Simulation summary

Ti2NbC2Si (P63mc, hexagonal) by PBEsol -> compression modulus 214 GPa
BaMgC2O6 (R-3, rhombohedral) by HSE06 (remark: without LO-TO splitting) -> highest phonon wavenumber at q = 0 (without LO–TO splitting) 1498 cm⁻¹
Ga4Al2N4SbP (Cm, monoclinic) by PET-OMat-S (machine-learned potential) -> compression modulus 110 GPa
Hf3S5Se (R3, rhombohedral) by HSE06+D3(BJ) -> theoretical smallest direct gap 2.210 eV, hole effective mass (harmonic mean over directions) 0.572 m_e, modulus of rigidity (Hill average) 32.53 GPa, Young's modulus (Voigt–Reuss–Hill average) 78.66 GPa, single-crystal elastic constant C11 153.2 GPa, single-crystal elastic constant C12 27.46 GPa; vs observed: Hf3S5Se (alloy, P-3m1): band gap = 1.73 eV (300 K, optical absorption edge)
CsRb2AuC4N4 (Cc, monoclinic) by AM05 (remark: doubtful: it includes the strain energy of another functional's geometry) -> E_mix (ref. Cs3AuC4N4 and Rb3AuC4N4, both R3c) 1.108 meV/atom
Rb4IrO4 (C2/m, monoclinic) by r2SCAN (remark: doubtful) -> effective mass of electrons 4.01 m_e
GeBiSe3 (R-3, rhombohedral) by rVV10 (remark: without LO-TO splitting) -> highest phonon wavenumber at q = 0 (without LO–TO splitting) 293 cm⁻¹
KAgZnS2 (P2/c) by r2SCAN -> mass per unit volume 3.770 g/cm3, mean nearest-neighbor separation 2.561 Å, lattice parameter a 7.225 Å, b 6.343 Å, c lattice constant 5.802 Å, interaxial angle β in the conventional cell 113.6 degrees
CsYS2 (P63/mmc) by HISS -> theoretical smallest direct gap 4.271 eV
Sc4S3 (R-3m) by r2SCAN+rVV10 -> V/N 18.9 Å³ per atom
Ti5VNiPd (Pmm2) by PBEsol -> V/N 14.6 Å³ per atom
Cd2Zn4S3Se3 (P3m1, trigonal), -0.5% equibiaxial strain in (10-10) by PBEsol -> V/N 22.4 Å³ per atom